{"compound": "Cd2 Y1", "space_group": "I4/mmm, No. 139", "lab value": "Cd2 Y1 (P-3m1): volume = 24.09 Å³/atom (diffraction)", "method": "r2SCAN", "V/N [A^3/atom]": 23.9}
{"compound": "Mg1 Na1 O4 P1", "space_group": "P2_1/c, No. 14", "lab value": "Mg1 Na1 O4 P1 (P212121): volume = 10.93 Å³/atom (diffraction)", "method": "r2SCAN", "V/N [A^3/atom]": 12.3}
{"compound": "Ge1 Li1 Mn2", "space_group": "Cmcm, No. 63", "method": "r2SCAN", "V/N [A^3/atom]": 14.3}
{"compound": "CaNi5Si3", "space_group": "Cm", "method": "r2SCAN", "V/N [A^3/atom]": 14.2}
{"compound": "F3 Li1 Sn1", "space_group": "R3m, No. 160", "method": "r2SCAN", "V/N [A^3/atom]": 13.4}
{"compound": "Cu1 H2 Mn1 Ni6", "space_group": "Fm-3m, No. 225", "method": "r2SCAN", "V/N [A^3/atom]": 9.2}
{"compound": "Ba1 Bi2 Zn1", "space_group": "Imm2, No. 44", "method": "r2SCAN", "V/N [A^3/atom]": 32.6}
{"compound": "TlAlTe2", "space_group": "I4/mcm", "method": "r2SCAN", "V/N [A^3/atom]": 32.0}